First-principles data

r²SCAN+U gives monoclinic AgCuFeCrO₄ (P2/c) an atomic volume of 12 Å³/atom. r²SCAN gives orthorhombic Sn₃VO₅ (Pmmn) an atomic volume of 15 Å³/atom. r²SCAN+rVV10 gives orthorhombic Rh₂Si₂Se (Pnma) an atomic volume of 16 Å³/atom. r²SCAN gives orthorhombic W₂C an atomic volume of 12 Å³/atom. r²SCAN predicts that ZnHfN (Pc) (no spin) has an atomic volume of 13 Å³/atom. r²SCAN gives MoBe12 (I4/mmm) an atomic volume of 8 Å³/atom. r²SCAN+U+rVV10 predicts that CuCoO(AsO4) (P-1) has an atomic volume of 12 Å³/atom. r²SCAN+rVV10 predicts that TiSn2As4 (P-3m1) has an atomic volume of 26 Å³/atom. r²SCAN predicts that orthorhombic Sr₃PbS (Cmcm) has an atomic volume of 36 Å³/atom. r²SCAN predicts that Mn2NF (Cmmm) has an atomic volume of 12 Å³/atom. HSE predicts that monoclinic SrLa₂MoO₇ (P2₁/c) has an atomic volume of 14 Å³/atom. SCAN predicts that tetragonal GaRuO₄ (P4̄2₁m) has an atomic volume of 10 Å³/atom. r²SCAN+rVV10 predicts that trigonal Hg₃Bi₂P₄ (P31m) has an atomic volume of 26 Å³/atom. r²SCAN+U gives triclinic Ni₂MoO₅ (P1̄) an atomic volume of 11 Å³/atom. r²SCAN predicts that monoclinic CoP₂ (P2₁/c) has an atomic volume of 13 Å³/atom. r²SCAN gives Cr2MnP (I-4) (no spin) an atomic volume of 11 Å³/atom. r²SCAN+rVV10 predicts that tetragonal NiBSb₂ (I4/mmm) has an atomic volume of 18 Å³/atom. Measurements on NiO (Fm-3m) find a volume of 9.11 Å³/atom (diffraction). r²SCAN+U gives NiO (Cmcm) an atomic volume of 11 Å³/atom. r²SCAN+rVV10 gives SnIrTeSe6 (P-1) an atomic volume of 28 Å³/atom. r²SCAN gives Ti2MnCu (Fm-3m) an atomic volume of 14 Å³/atom. r²SCAN predicts that Pt2TiGe (I4/mmm) has an atomic volume of 15 Å³/atom. r²SCAN+rVV10 gives triclinic Pd₂Au₂MoTe₅ (P1̄) (spin polarization neglected) an atomic volume of 24 Å³/atom. r²SCAN+rVV10 gives monoclinic LaRuF₇ (P2₁/c) an atomic volume of 15 Å³/atom. r²SCAN predicts that trigonal InTi₄N₅ (P3̄m1) has an atomic volume of 11 Å³/atom. r²SCAN gives tetragonal CoGaAl (I4/mmm) an atomic volume of 15 Å³/atom. Experimentally, FeInO3 (P63/mmc) has a volume of 11.67 Å³/atom (296 K, diffraction). r²SCAN predicts that orthorhombic FeInO₃ (Pna2₁) has an atomic volume of 12 Å³/atom. In experiments on Nb5Si3 (I4/mcm), the volume is 15.91 Å³/atom (diffraction). r²SCAN gives gamma-Nb₅Si₃ an atomic volume of 16 Å³/atom. r²SCAN+rVV10 predicts that AuZn2Bi (P4/mmm) has an atomic volume of 20 Å³/atom. r²SCAN predicts that monoclinic BaSiBi (C2/m) has an atomic volume of 34 Å³/atom. r²SCANh predicts that hexagonal Li₃Mo₄O₅N₃ (P6₃mc) has an atomic volume of 10 Å³/atom. r²SCAN+U predicts that cubic Fe₁₂ThO₂₀ (F23) has an atomic volume of 15 Å³/atom. r²SCAN predicts that orthorhombic Y₂PtAs₂ (Ibam) has an atomic volume of 23 Å³/atom.